MoP (molybdenum phosphide) [P3m1, #156], Cd dopant on a Mo site, substituted fraction x = 1/18
functional: DFT-PBEsol
density of states N(E) averaged over approximately E$_F$ ± 0.4 eV: 0.383 states/eV per atom

Ca6NbO8 [I4/mmm]
functional: AM05
density of states N(E) averaged over approximately E$_F$ ± 0.4 eV: 0.393 states/eV per atom

PbHfO$_3$ (lead hafnate) [R-3, #148], (11-20) face, 8.5 Å thick film
functional: DFT-PBEsol
mean nearest-neighbor separation: 2.075 Å
vertical distance between the film's topmost and bottommost nuclei: 7.420 Å
shortest nearest-neighbor distance: 1.958 Å

FrK$_2$NbO$_4$ [I-42m, #121]
functional: DFT-HSE06
ΔE$_f$: -2.22 eV/atom

Ti3Mo3Ge2Si [P-62m], (10-10) surface, 6.0 Å film
functional: DFT-r2SCAN
mean nearest-neighbor separation: 2.508 Å
vertical distance between the film's topmost and bottommost nuclei: 4.248 Å
shortest nearest-neighbor distance: 2.430 Å

SrRhAs [P6$_3$/mmc, #194], (11-20) face, 8.3 Å thick film
functional: DFT (LDA)
remark: doubtful: it includes the strain energy of another functional's geometry
surface energy γ: 1.11 J m-2

WMoSe4 [R3m], neutral Se-on-Mo antisite, 24-atom cell
functional: DFT-HSE06
calculated largest spacing between adjacent energy levels near the Fermi level: 0.452 eV
calculated HOMO-LUMO gap: 0.000 eV
lab value: Mo0.5W0.5Se2 (monolayer, P63/mmc): optical gap 1.65 eV (monolayer, 12 K, photoluminescence)

Sc2Ni3Zn [P63/mmc]
functional: HSE12s
density of states N(E) averaged over approximately E$_F$ ± 0.4 eV: 0.469 states/eV per atom

AgBF5 [P4/n]
functional: DFT-PBEsol
ΔE$_f$: -2.11 eV/atom

Hf$_5$ZrC$_4$N$_2$ [P3m1, #156], S dopant on a C site (site 1 of 4), substituted fraction x = 1/16
functional: TM
remark: doubtful: it includes the strain energy of another functional's geometry
energy of substitution: 0.99 eV

CaY$_2$As$_2$ [P4/mbm, #127]
functional: r²SCAN+D3(BJ)
ΔE$_f$: -1.39 eV/atom

Ti$_2$V$_2$GeSi [P4mm, #99], Mo dopant on a vanadium site, substituted fraction x = 1/8
functional: DFT-PBEsol
energy of substitution: 0.20 eV